Computed values

| Formula | Space group | Case | Functional | Result | experiment |
|---|---|---|---|---|---|
| orthorhombic MnCr₂Co₅ | Cmmm, no. 65 | - | r2SCAN meta-GGA | V/N 10.3 Å³/atom | - |
| rhombohedral ScInS₂ | R3̄m, no. 166 | - | RPA@r2SCAN | enthalpy of formation -1.58 eV/atom | - |
| wurtzite ZnTe | P63mc | -1.5% biaxial strain in the (11-20) plane | r2SCAN meta-GGA | me* 0.20 m0 | unstrained ZnTe (F-43m): electron mass = 0.13 m_e |
| cubic CrIr₃ | Pm3̄m, no. 221 | under uniaxial strain of +0.75% in the [111] direction | OFR2 | magnetization M 0.31 μ_B/atom | - |
| C8H7AsO2 | P21 | - | r2SCAN meta-GGA | calculated direct band gap 2.761 eV | - |
| rhombohedral Sn₃ZnTe₄ | R3̄m, no. 166 | - | PET-MAD-S 1.6 (machine-learned potential) | c44 20.42 GPa; Poisson's ratio (Hill) 0.372; longitudinal sound speed in the polycrystalline material 2.963 km s⁻¹; speed of sound (shear waves, polycrystal) 1.337 km s⁻¹; elastic Debye temperature θD 144.5 K | - |
| monoclinic Cd₄SnSiO₈ | P2/m, no. 10 | pressurized to 3 GPa | r2SCAN meta-GGA | me* 0.20 m0 | - |
| MgCd5S4Te2 | P3m1 | - | PBEsol0 | calculated energy gap 1.36 eV | - |
| TcPt3O6 | Cmmm | - | r2SCAN+SOC | near-Fermi-level density of states (DOS, window half-width ≈ 0.2 eV) 0.327 states/eV per atom | - |
| rhombohedral In₂Al₅As₄Sb₃ | R3m, no. 160 | under uniaxial strain of -0.75% in the [0001] direction | SOGGA | ΔE vs. the undeformed cell 0.466 meV/atom; σ (uniaxial, tension positive) -0.731 GPa | - |
| orthorhombic TiSTe | Aem2, no. 39 | - | r2SCAN+rVV10 | calculated energy gap 0.00 eV | - |
| rhombohedral TlGaF₆ | R3̄, no. 148 | +1.5% isotropic strain within the (0001) plane | revM06 | calculated direct band gap 7.259 eV | - |